First-principles data

At the MACE-MPA-0+D3(BJ) (machine-learned potential) level, HfTiI8 in C2 shows a volume of 38.5 Å³/atom.

At the DFT-PBEsol level, WMo3 in Pmma shows a volume of 15.4 Å³/atom.

At the MACE-MPA-0+D3(BJ) (machine-learned potential) level, CdZn2S2Se in P3m1 (-2.4% biaxial strain in the (0001) plane) shows a volume of 21.6 Å³/atom.

According to DFT-PBEsol, LiCuO in I4/mmm has a volume of 11.2 Å³/atom. Measurements on it find a volume of 11.50 Å³/atom (diffraction).

At the WC level, LuInN2 in P4/mmm shows a volume of 12.8 Å³/atom.

According to optB88-vdW, silica (SiO2) in C2/c has a volume of 13.6 Å³/atom. Experiment gives it a volume of 17.22 Å³/atom (diffraction).

At the PW91 level, LiAg2Ge in Fm-3m shows a volume of 16.7 Å³/atom. As measured, it has a volume of 15.82 Å³/atom (diffraction).

At the DFT-r2SCAN level, LaAl6 in Pm-3m shows a volume of 31.4 Å³/atom.

According to PET-OMAD-S+D3(BJ) (machine-learned potential), TlGaSSe in P-6m2 (+1% [1-100] uniaxial strain) has a volume of 24.3 Å³/atom.

According to PET-OMAD-S (machine-learned potential), CuIn4GaS8 in F-43m (-1% (111) biaxial strain) has a volume of 20.6 Å³/atom.

According to DFT-r2SCAN, iridium oxide (IrO2) in P4_2/mnm has a volume of 10.6 Å³/atom. In experiments on it, the volume is 10.68 Å³/atom (diffraction).

At the GFN1-xTB (tight binding) level, GaAl4As5 in R3m (+1.2% [0001] uniaxial strain) shows a volume of 22.3 Å³/atom.

According to DFT-PBEsol, GeSi2O6 in C222 (P = 6 GPa) has a volume of 13.9 Å³/atom.

At the DFT-r2SCAN level, Li2AsCl in P-6m2 (P = 6 GPa) shows a volume of 16.2 Å³/atom.

At the PET-OMAD-S (machine-learned potential) level, Al2PAs in P3m1 (+3% uniaxial strain along [0001]) shows a volume of 22.0 Å³/atom.

At the DFT-PBEsol level, VWO5 in I4mm shows a volume of 16.5 Å³/atom.

According to DFT-PBE, antifluorite lithium sulfide (+1.2% (110) biaxial strain) has a volume of 15.7 Å³/atom. When unstrained Li2S (Fm-3m) is measured, the volume is 15.62 Å³/atom (diffraction).

According to DFT (LDA), half-Heusler ZrCoSb has a volume of 17.7 Å³/atom.

At the PBE+D3(BJ) level, HgZnSeTe in R3m shows a volume of 29.0 Å³/atom.

According to MACE-MPA-0 (machine-learned potential), Ag3In4 in I4/mmm (-0.75% uniaxial strain along [001]) has a volume of 22.8 Å³/atom.

According to SevenNet-0+D3(BJ) (machine-learned potential), beta-Ge3N4 in P63/m has a volume of 12.5 Å³/atom.

According to DFT (LDA), GaB5N4P2 in Cm (P = 2 GPa) has a volume of 11.3 Å³/atom.

At the DFT (LDA) level, InGaPAs in Pm (+3% (100) biaxial strain) shows a volume of 24.5 Å³/atom.

At the DFT-PBE level, molybdenum diboride (MoB2) in P6_3/mmc (+3% (11-20) biaxial strain) shows a volume of 10.0 Å³/atom. In experiments on unstrained MoB2 (P6/mmm), the volume is 8.27 Å³/atom (diffraction).